First-principles data

Q: What does DFT (PBEsol) give for the (100) facet of NbWMoSi6 (Fmm2, no. 42) (film 6.8 angstroms in thickness)?
A: The surface formation energy is 2.40 J m⁻².

Q: What does DFT (r2SCAN) give for the (110) facet of B1 ZrC (film 6.6 angstroms in thickness)?
A: The E_vac − EF is 2.97 eV.
Experimentally, ZrC (Fm-3m) has a work function of 3.8 eV.

Task: estimate the DFT (r2SCAN) result for neutral interstitial lithium (Li_i) in ordered Cd0.5Zn0.5O (P3m1, no. 156) (36-atom supercell, elemental reference states) (remark: doubtful: it includes the strain energy of another functional's geometry).
Answer: energy of formation -1.45 eV

Task: estimate the SevenNet-l3i5 (machine-learned potential) result for ordered Ti0.75Zr0.25O2 (P-42m, no. 111).
Answer: E_f -3.01 eV atom⁻¹

Task: estimate the DFT (PBEsol) result for BaPb2As2O8 (P1, no. 1).
Answer: theoretical density 6.947 g/cm3, average nearest-neighbor distance ⟨dNN⟩ 1.886 Å, a 5.605 Å, cell length b 5.768 Å, unit-cell edge length c 7.615 Å and average distance d_avg from Pb to the 5 nearest atoms 2.559 Å

Task: estimate the DFT (LDA) result for 4H-Au.
Answer: a 2.841 Å, unit-cell edge length c 9.490 Å, theoretical density 19.72 g/cm3, average nearest-neighbor distance ⟨dNN⟩ 2.841 Å and average distance d_avg from Au to the 12 nearest atoms 2.863 Å
Experiment gives Au (Fm-3m) a density of 19.32 g/cm³ (cast).

Task: estimate the DFT (PBEsol) result for the (0001) facet of Sr3GaN3 (P63/m, no. 176) (film 8.1 angstroms in thickness).
Answer: surface formation energy 0.57 J m⁻²

Task: estimate the DFT (r2SCAN) result for a neutral Al vacancy (site 3 of 3) in In3Al3N4As2 (P3m1) (36-atom cell).
Answer: average nearest-neighbor outward relaxation at the defect site -0.315 Å and maximum change in position of a host atom 0.362 Å

Q: What does DFT (r2SCAN) give for the (100) surface of orthorhombic NiGe (Pnma) (5.4 Å film) (remark: doubtful: it includes the strain energy of another functional's geometry)?
A: The surface formation energy is 1.76 J m⁻².

Q: What does MACE-MPA-0 (machine-learned potential) give for the (11-20) facet of wurtzite AlP (film 5.8 angstroms in thickness)?
A: The surface formation energy is 0.78 J m⁻².

Task: estimate the DFT (PBEsol) result for the (010) facet of Ga2Al3P4As (Cm, no. 8) (film 7.8 angstroms in thickness).
Answer: surface formation energy 0.89 J m⁻²

Q: What does SCAN give for HfSnO4 (I41/amd, no. 141) (remark: doubtful: it includes the strain energy of another functional's geometry)?
A: The E_f is -2.61 eV atom⁻¹.

Task: estimate the PBE+D3(BJ) result for a 2D sheet of CdI2-type SnSe2 (2 monolayers).
Answer: energy of cleavage 0.37 J m⁻²

Task: estimate the DFT (LDA) result for a neutral W-on-Ta antisite in TaNbWC3 (I4mm) (30-atom cell).
Answer: electronic DOS in a window of about ±0.4 eV centered on the Fermi energy 0.383 states/eV per atom

Task: estimate the DFT (PBEsol) result for LaCu3Pt2 (P6/mmm, no. 191).
Answer: E_f -0.51 eV atom⁻¹

Task: estimate the DFT (LDA) result for Hf4GeSiN8 (C2/m, no. 12) (remark: doubtful: it includes the strain energy of another functional's geometry).
Answer: alloy formation enthalpy from the R-3m parent compounds Ge5SiN8 and Hf5SiN8 81.58 meV/atom

Q: What does DFT (r2SCAN) give for a neutral Ge vacancy (next to 4 Hf, 2 Si and 2 Ti) in HfTiSi3Ge (Cm) (24-atom cell)?
A: The average nearest-neighbor outward relaxation at the defect site is -0.099 Å and the maximum change in position of a host atom is 0.402 Å.

Task: estimate the PBE0@PBE result for ferroelectric LiNbO3 (R3c).
Answer: calculated largest eigenvalue gap in the neighborhood of the Fermi level 6.165 eV and calculated E_gap (HOMO-LUMO) 6.165 eV
In the lab, it shows an optical gap of 3.68 eV (direct, stoichiometric composition).

Task: estimate the DFT (PBEsol) result for the (101) facet of TlInSe2 (I4/mcm, no. 140) (film 5.1 angstroms in thickness) (remark: doubtful: it includes the strain energy of another functional's geometry).
Answer: surface formation energy 0.25 J m⁻²

Q: What does DFT (PBEsol) give for the (010) surface of AgCuS (Pnma) (5.9 Å film)?
A: The calculated Eg is 1.37 eV.
In experiments on bulk AgCuS (room-temperature orthorhombic (beta), Cmc21), the band gap is 0.9 eV (optical diffuse reflectance).

Q: What does DFT (PBEsol) give for ordered Hf0.5Ti0.5O2 (I41/amd, no. 141)?
A: The mean clamped-ion dielectric constant is 5.019.

Task: estimate the r2SCAN+rVV10 result for a neutral selenium-on-sulfur antisite defect (Se_S) in CdZnSSe (Pmm2, no. 25) (+0.75% biaxial strain in the (100) plane ({100} in the parent tetragonal cell), 32-atom supercell, referenced to the pure elements).
Answer: energy of formation 0.29 eV

Task: estimate the DFT (PBE) result for the (10-11) surface of GeSb2Te4 (R-3m) (7.3 Å film) (remark: doubtful: it includes the strain energy of another functional's geometry).
Answer: surface formation energy 0.22 J m⁻²

Task: estimate the DFT (PBE) result for the (110) facet of γ-TiAl (film 12.0 angstroms in thickness).
Answer: electronic DOS in a window of about ±0.2 eV centered on the Fermi energy 0.945 states/eV per atom